1. AuPd3 in Pmm2: r2SCAN meta-GGA calculated band gap E$_{g}$ 0.00 eV
2. dhcp Pd, uniaxially strained by +1.6% along [11$\bar{2}$0], zero transverse strain: GFN1-xTB (tight binding) ΔE vs. the undeformed cell 2.474 meV/atom, uniaxial stress (tension positive) 2.438 GPa
3. NiCoO$_{2}$ in R$\bar{3}$m, rhombohedral, lattice parameters set to PtCoO$_{2}$ values: r2SCAN meta-GGA DOS within ~0.2 eV of E$_{F}$ 0.608 states/eV per atom, average band velocity magnitude at E$_{F}$ 1.678 10⁵ m/s, spin polarization around the Fermi energy -58.11 %, maximum atom-resolved spin moment 1.066 μB
4. CuAgGa$_{4}$As$_{2}$S$_{4}$ in C222, orthorhombic: DFT (PBEsol) cell volume per atom 20.7 Å³/atom
5. L12 TaRh$_{3}$, -1.2% axial strain in the [001] direction: DFT-LDA cell volume per atom 13.9 Å³/atom; vs experimental value: unstrained TaRh3 (Pm-3m): volume 14.38 Å³/atom (diffraction)
6. Al$_{3}$As$_{2}$Sb in P3m1, trigonal: HSE06 hybrid DFT calculated band gap E$_{g}$ 1.37 eV
7. GaAl4N5 in Immm, +1.5% uniaxial strain along [010]: r2SCAN meta-GGA (remark: without LO-TO splitting) ω$_{max}$(Γ) 808 cm^-1
8. Hf$_{2}$PdNi$_{3}$Al$_{2}$ in P$\bar{4}$m2, tetragonal: r2SCAN meta-GGA enthalpy of formation -0.67 eV per atom
9. BeZn4Se5 in I-4: MS2 m$_{e}$* 0.15 m₀
10. ordered ZrS$_{0.5}$Te$_{0.25}$Se$_{1.25}$ in P1, triclinic: r2SCAN+D3(BJ) density ρ 5.105 g cm⁻³, mean distance to the closest neighbouring atom 2.640 angstrom, unit cell dimension a 7.270 angstrom, cell length b 7.349 angstrom, c 7.557 angstrom, average distance between Se and its 3 nearest neighbours 2.691 angstrom
11. VMoNbS$_{6}$ in Cm, monoclinic, under biaxial strain of -2% in the (001) plane: DFT-LDA DOS within ~0.2 eV of E$_{F}$ 0.316 states/eV per atom, ΔE vs. the undeformed cell 11.45 meV/atom, half-trace of the in-plane stress tensor (compression negative) -5.844 GPa
12. In$_{5}$N$_{2}$P$_{2}$Sb in R3m, rhombohedral: N12 cell volume per atom 22.5 Å³/atom
13. AgCu$_{2}$PS$_{4}$ in Pmn2$_{1}$, orthorhombic, under biaxial strain of -1.6% in the (001) plane: HSE06 hybrid DFT calculated band gap E$_{g}$ 2.43 eV
14. ordered NbS$_{0.5}$Se$_{1.5}$ in P3m1, trigonal: DFT-LDA cell volume per atom 19.4 Å³/atom
15. Rh2CoSb in I4/mmm: WC magnetic moment per atom 0.52 Bohr magnetons per atom; vs experimental value: saturation moment per atom 0.65 μB (tetragonal D0_22 Heusler, single crystal, 2 K, magnetometry)
16. HfTa2Al4 in I4/mmm: AM05 enthalpy of formation -0.30 eV per atom